formula, space group, functional, remark, calculated E_gap [eV], lab value
orthorhombic PbHfO3, Pbam, HSE06 hybrid DFT, -, 3.8, "band gap 3.4 eV (perovskite, optical measurement)"
NaBiGe2Cl14, P-31c, HSE06 hybrid DFT, -, 2.3, -
BPSe2S2, P-4, GW (G₀W₀@r2SCAN), -, 2.9, -
Mg3Pt4Zn, P4/mmm, r2SCAN meta-GGA, -, 0.0, -
NiPS, P2_13, DFT (PBE), -, 0.0, -
Cs2ZnO2, I4/mmm, HSE06 hybrid DFT, -, 3.5, -
LaCu4Al8, I4/mmm, r2SCAN meta-GGA, -, 0.0, -
KNdTe2, R-3m, HSE06 hybrid DFT, 4f levels left out, 1.9, -
YScO2Te, Cmcm, HSE06 hybrid DFT, -, 1.2, -
Y2Cu2In, P4/mbm, r2SCAN meta-GGA, -, 0.0, -
wurtzite AlP, -, DD-r2SCANH, -, 3.0, "AlP (F-43m): band gap 2.49 eV (300 K, indirect)"
Pt5InAs, P4/mmm, r2SCAN meta-GGA, -, 0.0, -
Ba3Ta5N10, Cm, DFT (PBE), -, 0.0, -
CuXeI, P4/nmm, DD-r2SCANH with spin-orbit coupling, -, 4.6, -
BaSnOI2, C2/m, HSE06 hybrid DFT, -, 2.9, -
Zn2GeS4, I-4, HSE06 hybrid DFT, -, 3.1, -
Pb3Br2F4, P-3m1, HSE06+D3, -, 4.2, -
Pt3Cd, Cmmm, DFT (PBE), -, 0.0, -
pyrite-type PtSb2, -, r2SCAN+rVV10, -, 0.0, band gap 0.11 eV (pyrite)
SrLu2O4, Pnma, r2SCAN+rVV10, -, 4.0, -
CsInF4, Cmcm, HSE06 hybrid DFT, -, 6.8, -
MnClF, P4/mmm, r2SCAN+rVV10, -, 2.8, -
LiBeSi3N5, P2_1, DD-r2SCANH, -, 7.3, -
Be2Al2SnO7, R32, HSE06 hybrid DFT, -, 4.6, -